Simulation summary

Formula	Space group	System	Method	Result	measured
Er$_2$TiTa$_2$Si$_4$	Pnma	-	r2SCAN	V/N 17.5 Å³ per atom	-
ThMo$_6$Te$_8$	R$\bar{3}$	-	r2SCAN	V/N 25.2 Å³ per atom	-
CuVO3	Pnma	-	r2SCAN+U, harmonic	lowest ω$_{opt}$(Γ) (r2SCAN+U, < 0 if imaginary) 42 cm-1; r2SCAN+U maximum zone-center phonon frequency without the nonanalytic correction 974 cm-1; lowest phonon frequency at cell-doubling wave vectors (r2SCAN+U, negative if imaginary) 23 cm-1; largest imaginary phonon frequency (r2SCAN+U, reported as negative, 0 if none) 0 cm-1; maximum phonon frequency (r2SCAN+U) 974 cm-1; average vibrational frequency from r2SCAN with a Hubbard U correction 354 cm-1	-
SnIrI$_5$	P4$_1$	NM calculation	r2SCAN	E$_{form}$ -0.32 eV/atom	-
K$_3$Rh$_9$In$_3$Sn$_8$	R$\bar{3}$m	-	r2SCAN+rVV10	shear elastic modulus 23 GPa; E-modulus 60 GPa	-
In	P4$_1$32	-	r2SCAN+rVV10	V/N 26.4 Å³ per atom	In (I4/mmm): volume 26.02 Å³/atom (diffraction)
NaSc2Ta2N5(0001)	R-3m	-	r2SCAN+rVV10	vacuum work function 2.76 eV	-
Tb$_4$Zr$_2$N$_5$	P3m1	-	r2SCAN	theoretical density 8.79 g/cc; energy relative to competing phases 42 meV/atom; N(E$_F$) 0.24 per eV per atom	-
Na$_2$HfTe$_3$	C2/c	-	r2SCAN+rVV10	shear elastic modulus 20 GPa; E-modulus 51 GPa	-
Sc$_5$Zr$_3$	Amm2	-	r2SCAN	shear elastic modulus 37 GPa; E-modulus 94 GPa	-
Nb$_{12}$SnSi$_5$C$_6$	P$\bar{6}$2m	-	r2SCAN	V/N 14.2 Å³ per atom	-
AsTe3	P-1	-	r2SCAN+rVV10	theoretical density 5.44 g/cc; energy relative to competing phases 66 meV/atom; cohesive energy per atom 2.58 eV/atom	-
Y$_8$AuSc$_7$O$_{16}$(O$_2$)$_8$	Cm	-	r2SCAN	E$_{form}$ -2.93 eV/atom	-
La10Os7Ir3Si10	P-4m2	-	r2SCAN	E$_{form}$ -0.81 eV/atom	-
orthorhombic PdSn	-	compare: mixture	PBEsol against the same mixture relaxed again	PBEsol energy relative to the mixture of competing phases -40 meV/atom	-
ZrCoAl$_5$	P4/mmm	-	r2SCAN	theoretical density 4.24 g/cc; energy relative to competing phases -6 meV/atom; cohesive energy per atom 4.55 eV/atom; N(E$_F$) 0.29 per eV per atom	-
PbHf$_7$O$_{16}$(010)	P1	-	r2SCAN	E$_{surf}$ 1.29 J m-2	-
SbB$_3$O$_6$	R3	-	r2SCAN	bulk modulus K 26 GPa	-
La$_2$RuIr$_5$	P$\bar{3}$m1	-	r2SCAN+rVV10	E$_{form}$ -0.47 eV/atom	-
Mg11As4Se5	R-3m	neutral Se vacancy, Se-rich	r2SCAN	energy of formation 4.52 eV	-
YNi$_4$In(10$\bar{1}$0)	P6$_3$mc	-	r2SCAN	E$_{ad}$ (intact NH$_3$, r2SCAN) -1.04 eV	-
MgTe	Fm-3m	(100) surface	r2SCAN+rVV10	ionization potential (IP) 5.17 eV	-
Y$_2$Au(001)	Pnma	-	r2SCAN	vacuum work function 2.83 eV	-
CrTaO$_4$	I4$_1$md	-	r2SCAN+U	theoretical density 7.54 g/cc; energy relative to competing phases -21 meV/atom	-